HSE gives the tantalum iron silicide Ta2FeSi2 (space group P4/mbm) a calculated Eg of 0.00 eV.
r²SCAN predicts that PtAu8 (space group I4/mmm) has a bulk elastic modulus of 165 GPa.
HSE06+D3 gives AlAsSiS (space group P3m1) (+1% biaxial strain in the (0001) plane) an electron band mass of 0.56 m₀.
GGA-PBEsol gives intermetallic SrAu4Sn (space group F-43m) a unit-cell parameter a of 7.934 angstrom, a crystal density of 13.22 g/cc and a mean nearest-neighbour (NN) spacing of 2.964 angstrom.
GGA-PBEsol predicts that ZnCN2 (space group R-3m) has a V/N of 10.4 Å³ per atom. In the lab, ZnCN2 (I-42d) shows a volume of 13.16 Å³/atom (293 K, diffraction).
PBE0 predicts that ScInGaAlAs4 (space group Pm) has a calculated Eg of 2.03 eV.
MACE-MPA-0 (machine-learned potential) gives BaCaSbH (space group P63mc) a shear modulus (VRH average) of 15.97 GPa, an isotropic Young's modulus in the Voigt–Reuss–Hill (VRH) scheme of 40.18 GPa, a single-crystal elastic constant C11 of 49.70 GPa, a single-crystal elastic constant C12 of 21.49 GPa, a single-crystal elastic constant C13 of 18.72 GPa and a single-crystal elastic constant C33 of 35.87 GPa.
PET-OMat-S (machine-learned potential) predicts that Mg2Zn5S5Se2 (space group Cm) has a bulk elastic modulus of 60 GPa.
MACE-MPA-0 (machine-learned potential) gives 3R-CaSi2 (space group R-3m) a V/N of 22.0 Å³ per atom. Experimentally, CaSi2 (P-3m1) has a volume of 22.25 Å³/atom (diffraction).
r²SCAN gives intermetallic CoPd3 (space group R-3m) a V/N of 14.1 Å³ per atom.
GGA-PBEsol predicts that intermetallic Ru2Co11NiZn2 (space group I4/mmm) has a V/N of 11.0 Å³ per atom.
PET-OMAD-S+D3(BJ) (machine-learned potential) gives GeI3 (space group R-3) (+3% isotropic strain within the (10-10) plane) an energy difference ΔE with respect to the unstrained lattice of 4.906 meV/atom and a mean in-plane normal stress in the tension-positive convention of 0.660 GPa.
GGA-PBEsol predicts that the indium aluminum nitride In7AlN8 (space group Amm2) has a shear modulus (VRH average) of 57.54 GPa, an isotropic Young's modulus in the Voigt–Reuss–Hill (VRH) scheme of 152.1 GPa, a νH of 0.321, a theoretical Vickers hardness (Hv, empirical model) of 8.689 GPa, a polycrystalline P-wave velocity of 5.744 km/s and a polycrystalline transverse sound velocity of 2.948 km/s.
GGA-PBEsol gives the cesium mercury selenide Cs2HgSe2 (space group C2/m) (-1.2% isotropic strain within the (001) plane) a unit-cell parameter a of 15.72 angstrom, a lattice parameter b of 5.545 angstrom, a cell length c of 4.761 angstrom, a crystal density of 4.997 g/cc, a mean nearest-neighbour (NN) spacing of 2.919 angstrom and a minimum first-shell coordination distance d_min of Hg of 2.429 angstrom.
TPSS gives nitronium nitrate (N2O5) an electron band mass of 7.80 m₀.
BEEF-vdW gives intermetallic NbGa12 (space group Im-3) a N(E) within ~0.4 eV of EF of 0.440 states/eV per atom.
r²SCAN predicts that NaSbS2 (space group C2/m) (+3% biaxial strain in the (001) plane) has a unit-cell parameter a of 13.10 angstrom, a lattice parameter b of 5.716 angstrom, a cell length c of 5.855 angstrom, a crystal density of 3.560 g/cc, a mean nearest-neighbour (NN) spacing of 2.575 angstrom and a minimum first-shell coordination distance d_min of Sb of 2.405 angstrom. As measured, unstrained NaSbS2 (β, NaCl type, high-temperature modification, Fm-3m) has a density of 3.54 g/cm³ (directly measured, not X-ray density).
GGA-PBEsol gives the barium molybdenum tungsten oxide Ba6MoWO12 (space group R-3) (+1% isotropic strain within the (10-10) plane) a V/N of 18.2 Å³ per atom.
GGA-PBEsol predicts that SrAu2GeS2Se2 (space group P1) (remark: doubtful: it relaxed to a cell whose proportions differ from the given one's by over 8%) has a V/N of 24.9 Å³ per atom.
GGA-PBEsol gives intermetallic Pt5Cu7 (space group Cm) (+3% isotropic strain within the (001) plane) a N(E) within ~0.4 eV of EF of 0.656 states/eV per atom, an energy difference ΔE with respect to the unstrained lattice of 9.575 meV/atom and a mean in-plane normal stress in the tension-positive convention of 3.672 GPa.
PBEsol+DMFT gives Mn2Ga2S5 (space group P63/mmc) (remark: not the ground state) a largest long-lived d-shell local moment in the paramagnetic state of 4.498 μB and a largest instantaneous d-shell magnetic moment of 4.542 μB.
r²SCAN gives InB3P4 (space group Cm) a ΔHf of 0.02 eV atom⁻¹.
r2SCAN+rVV10 predicts that intermetallic Ag7Pb (space group Fm-3m) (remark: doubtful: the k-mesh, or the interpolation on it, may be too coarse) has a N(E) within ~0.2 eV of EF of 0.265 states/eV per atom.
N12 gives intermetallic TaNb5Ir2 (space group P-4m2) a N(E) within ~0.2 eV of EF of 0.623 states/eV per atom.
HSE12 gives intermetallic Mn2Fe3Co2 (space group Cm) a calculated Eg of 0.00 eV.
r²SCAN gives the indium gallium antimonide In4GaSb5 (space group R-3m) (at 1 GPa) a dilatation ΔV/V of -1.726 %.
GGA-PBEsol gives the cesium bismuth chloride CsBiCl6 (space group R-3m) a frequency of the lowest Γ-point optical mode (negative values denote imaginary frequencies) of -33.74 cm-1.
OFR2 gives the platinum palladium antimonide PtPdSb4 (space group Fd-3m) a N(E) within ~0.4 eV of EF of 0.349 states/eV per atom.
r²SCAN gives the ruthenium zinc germanide Ru3ZnGe2 (space group P4/mmm) (at 9 GPa) a unit-cell parameter a of 2.966 angstrom, a cell length c of 8.914 angstrom, a crystal density of 10.88 g/cc, a mean nearest-neighbour (NN) spacing of 2.536 angstrom and an avg. NN distance at the Ge site (8 neighbors) of 2.550 angstrom.
GGA-PBEsol predicts that In4Al2P3As3 (space group P3m1) has a harmonic mean of the directional hole effective masses of 0.122 m₀, a shear modulus (VRH average) of 32.59 GPa, an isotropic Young's modulus in the Voigt–Reuss–Hill (VRH) scheme of 83.99 GPa, a single-crystal elastic constant C11 of 116.3 GPa and a single-crystal elastic constant C12 of 44.55 GPa.
CHGNet 0.3.0 (machine-learned potential) gives ZrTi2PdNi3P4 (space group Pm) (+1.5% isotropic strain within the (001) plane) a V/N of 14.5 Å³ per atom.
r²SCAN gives the iron magnesium germanide FeMg6Ge2 (space group P-62m) a ΔHf of 0.01 eV atom⁻¹.